At the r2SCAN level, spinel Y2CdS4 in Fd-3m (+1% biaxial strain in the (001) plane) shows a lowest q = 0 optical phonon frequency ν_opt (minus sign if imaginary) of 59.76 1/cm, a mean high-frequency relative permittivity of 5.513 and an orientationally averaged refractive index in the long-wavelength limit of 2.348.

According to LDA, Y2CdP2Br2 in R3m has a calculated energy gap of 0.25 eV.

At the PBEsol level, orthorhombic intermetallic Co2Cu2Al in Imm2 (-1% axial strain in the [100] direction) shows a longest Co bond length in the first coordination shell of 2.713 Å.

According to SCAN, beta-carborundum (remark: without LO-TO splitting) has a top zone-centre optical mode of 789 1/cm. Experiment gives it a highest zone-centre phonon of 797.5 cm⁻¹ (3C (zinc blende), 292 K, FTIR reflectance).

According to PBE, Ge2SiN4 in Cc (-1.5% biaxial strain in the (010) plane) (remark: doubtful) has a direction-averaged hole mass mh (harmonic mean) of 1.270 m_0.

At the PET-OMat-S (machine-learned potential) level, monoclinic tantalum tungsten silicide Ta3WSi8 in C2 (remark: doubtful) shows a lowest q = 0 optical phonon frequency ν_opt (minus sign if imaginary) of 51.66 1/cm.

At the r2SCAN level, NbWCN in Pmma shows a cell length a of 5.548 Å, a lattice constant b of 2.961 Å, a c-axis lattice parameter of 5.126 Å, a ρ_calc of 11.94 g/cc, an average nearest-neighbor distance of 2.163 Å and a minimum distance from W to its nearest neighbors of 2.150 Å.

At the HSE06@PBE level, tetragonal SrC2 in I4/mmm (+2% uniaxial strain along [001]) shows a calculated energy gap of 2.91 eV.

At the PBEsol level, SnO2 in P6422 shows a mean atomic volume of 22.7 Å³ per atom. As measured, SnO2 (P42/mnm) has a volume of 11.91 Å³/atom (diffraction).

According to r2SCAN, fcc palladium ((001) in-plane biaxial strain of -2%) has a ρ_calc of 11.95 g/cc, an average nearest-neighbor distance of 2.708 Å, a minimum distance from Pd to its nearest neighbors of 2.708 Å, a longest Pd bond length in the first coordination shell of 2.781 Å and a perpendicular strain ε⊥ along the (001) normal of 3.200 %. In the lab, unstrained Pd (Fm-3m) shows a density of 12.02 g/cm³ (wrought metal).

According to MS2, tetragonal HfZrGe2O8 in I-4 (10 GPa) has a calculated energy gap of 4.43 eV.

At the PBE level, In2B3N3As2 in Cm (at 5 GPa) shows a ρ_calc of 5.715 g/cc, an average nearest-neighbor distance of 1.743 Å and an average distance from the As site to the atoms in its nearest-neighbour shell of 2.100 Å.

According to r2SCAN, L12 Pt3Mn in Pm-3m has a total magnetic moment per atom of 1.16 μB/atom. Measurements on it find a saturation moment per atom of 1.01 μB.

At the PBEsol level, orthorhombic cesium copper bromide CsCu2Br3 in Cmcm (lattice parameters set to CsCu2I3 values) shows a calculated energy gap of 1.32 eV. Experimentally, unstrained CsCu2Br3 (Cmcm) has an optical gap of 3.89 eV (powder, photoluminescence excitation peak at room temperature).

According to HSE06@PBE, trigonal indium aluminum antimonide InAlSb2 in P3m1 (applied [11-20]–[0001] shear of +3.6%) has a calculated energy gap of 1.04 eV.

At the PBEsol level, monoclinic Li4Cl3Br in C2/m ((010) in-plane biaxial strain of +2.4%) (remark: doubtful) shows a direction-averaged hole mass mh (harmonic mean) of 0.961 m_0.

At the SevenNet-l3i5 (machine-learned potential) level, monoclinic scandium gallium aluminum oxide ScGa2AlO6 in Cm shows a mean atomic volume of 11.3 Å³ per atom.

According to PBE+D3(BJ), trigonal CdHgAsBr in P3m1 has an E_f of -0.24 eV/atom.

According to PBEsol, tetragonal intermetallic Co3Pt2Cu3 in P-4m2 (under uniaxial strain of +2.25% in the [001] direction, other dimensions fixed) has a DOS within ~0.2 eV of EF of 1.100 states/eV per atom, a spin polarization around the Fermi energy of -64.86 %, a maximum local spin moment of 1.792 μB and a tension-positive uniaxial stress of 6.139 GPa.

At the PBE level, hexagonal BaZrSe3 in P63/mmc shows a cell length a of 7.239 Å, a c-axis lattice parameter of 6.442 Å, a ρ_calc of 5.287 g/cc, an average nearest-neighbor distance of 2.882 Å, a minimum distance from Ba to its nearest neighbors of 3.620 Å and a longest Ba bond length in the first coordination shell of 3.800 Å.

According to vdW-DF-cx, monoclinic tantalum molybdenum selenide TaMoSe4 in P2/m (1.5 GPa) has a DOS within ~0.2 eV of EF of 0.532 states/eV per atom.

At the PBEsol level, CaCuSe2 in P4/mmm shows a mean atomic volume of 22.1 Å³ per atom.

At the EAM (force field) level, trigonal intermetallic Cu2Al3 in P-3m1 ((0001) in-plane biaxial strain of -0.8%) shows a lowest q = 0 optical phonon frequency ν_opt (minus sign if imaginary) of 109.4 1/cm.

According to SevenNet-0 (machine-learned potential), tetragonal SnGeSi6 in P-42m (1 GPa) (remark: without LO-TO splitting) has a top zone-centre optical mode of 407 1/cm.

At the LAK level, Ta3NbIr8 in P3m1 (on the lattice of Ta3NbCo8) shows a DOS within ~0.4 eV of EF of 0.690 states/eV per atom.

At the r2SCAN level, hexagonal titanium tungsten germanide TiWGe in P-62m ((11-20) in-plane biaxial strain of -1%) shows a perpendicular strain ε⊥ along the (11-20) normal of 1.045 %.

At the PBE level, monoclinic magnesium cadmium zinc telluride MgCd2ZnTe4 in Cm ((001) in-plane biaxial strain of -1%) shows a mean atomic volume of 33.8 Å³ per atom.

At the PBE level, Hf2VMoSi4 in Pmmm shows a mean atomic volume of 15.6 Å³ per atom.

At the LDA level, HfZr2TiSi4 in Pmm2 (at 4 GPa) shows a cell length a of 3.725 Å, a lattice constant b of 7.473 Å, a c-axis lattice parameter of 4.593 Å, a ρ_calc of 6.769 g/cc, an average nearest-neighbor distance of 2.633 Å and a minimum distance from Ti to its nearest neighbors of 2.582 Å.

At the r2SCAN level, orthorhombic zirconium molybdenum ruthenium silicide Zr2MoRu3Si3 in Amm2 ((001) in-plane biaxial strain of +1.5%) shows a longest Si bond length in the first coordination shell of 2.806 Å and a perpendicular strain ε⊥ along the (001) normal of -1.297 %.

According to PBEsol, monoclinic scandium indium gallium nitride Sc2InGaN4 in P21/m has a minimum distance from In to its nearest neighbors of 2.276 Å and a longest In bond length in the first coordination shell of 2.320 Å.

At the HSE06 level, a 2D sheet of bismuth sulphide (lattice parameters set to Bi2Se3 values) shows a calculated minimum vertical band gap of 1.967 eV.